r2SCAN meta-GGA gives Ag3NiBa2Si2 (space group P3m1) (at p = 2 GPa) a computed band gap of 0.00 eV. r2SCAN+rVV10 gives ordered ZrSe0.75Te1.25 (space group Cm) a formation energy of -1.10 eV/atom. r2SCAN meta-GGA predicts that RuLaBa2O6 (space group R-3) has a volume of 15.7 Å³/atom. In experiments on RuLaBa2O6 (P-1), the volume is 15.59 Å³/atom (diffraction). mBJ predicts that WMg3N4 (space group C2/m) (under biaxial strain of +1% in the (001) plane) has a mean electron effective mass of 1.54 m_e. r2SCAN meta-GGA predicts that AlMo4GeC2 (space group P-6m2) (under biaxial strain of -1.2% in the (10-10) plane) has a density of states within about 0.2 eV of the Fermi level of 0.531 states/eV per atom, an energy relative to the unstrained cell of 4.651 meV/atom and a mean in-plane stress, positive in tension of -4.813 GPa. r2SCAN meta-GGA predicts that CaCu2Se4 (space group I41/a) (at 1 GPa) has a reflectance at 589 nm of 53.34 %, a refractive index at 589 nm of 1.725, an extinction coefficient at 589 nm of 2.713, a refractive index at 193 nm of 1.691 and an extinction coefficient at 193 nm of 1.521. HSE06 hybrid DFT gives Al5CoRh4 (space group P4/mmm) a density of states within about 0.2 eV of the Fermi level of 0.150 states/eV per atom, a spin polarisation near the Fermi level of 34.27 %, a shear modulus (Hill average) of 119.5 GPa, a Young's modulus (Hill average) of 298.6 GPa, an elastic constant C11 of 362.9 GPa and an elastic constant C12 of 114.1 GPa. DFT (PBEsol) predicts that CoPbNaH6 (space group F-43m) has a mean electron effective mass of 0.57 m_e. PET-OMat-S+D3(BJ) (machine-learned potential) gives Ba3As2Sb (space group P-62m) a bulk modulus of 31 GPa. DFT (PBEsol) gives Ir3Co (space group Pm-3m) (under biaxial strain of -2.4% in the (001) plane) a volume of 12.8 Å³/atom. PET-OMAD-S (machine-learned potential) predicts that AgPt2Ru3 (space group Cm) (under biaxial strain of -0.5% in the (001) plane) has a volume of 14.3 Å³/atom. DFT (PBEsol) gives InZr2N (space group P63/mmc) (-1% axial strain in the [0001] direction) a volume of 17.0 Å³/atom.